Computed values

At the GGA-PBEsol level, L12 MnNi3 shows a magnetization M of 1.1 Bohr magnetons per atom. In the lab, it shows a saturation moment per atom of 1.1 μB (Cu3Au type, 0 K, ordered state). At the LDA level, LaGdO2S (P3m1) shows a magnetization M of 1.4 Bohr magnetons per atom. At the r²SCAN level, Na2MnNb2O7 (Cmcm) shows a magnetization M of 0.0 Bohr magnetons per atom. At the GGA-PBE level, ZrMo3Fe3Si6 (Cmm2) (at 20 GPa) (remark: not the ground state) shows a magnetization M of 0.4 Bohr magnetons per atom. According to GGA-PBE, FeNi2 (Fmmm) has a magnetization M of 1.3 Bohr magnetons per atom. Experiment gives FeNi2 (alloy, Fm-3m) a saturation moment per atom of 1.444 μB (2 K, SQUID). According to HSE, HgFe2S4 (Fd-3m) has a magnetization M of 0.3 Bohr magnetons per atom. At the GGA-PBE level, Mn3TeO6 (R-3) (+2% biaxial strain in the (0001) plane) (remark: not the ground state) shows a magnetization M of 1.5 Bohr magnetons per atom. According to GGA-PBE, MnRuCo2Pb2 (P-3m1) (-0.75% uniaxial strain along [1-100]) has a magnetization M of 0.9 Bohr magnetons per atom.